| Compound | Symmetry | System | experimental value | Theory | Calculated lowest direct band-gap energy E$_{dir}$ [eV] |
|---|---|---|---|---|---|
| Al1 Ga1 O3 | R$\bar{3}$ | (0001) in-plane biaxial strain of -1.5% | Al1 Ga1 O3 (alloy, R-3c): band gap = 6.45 eV (film, XPS energy-loss onset) | HSE06@PBE | 6.247 |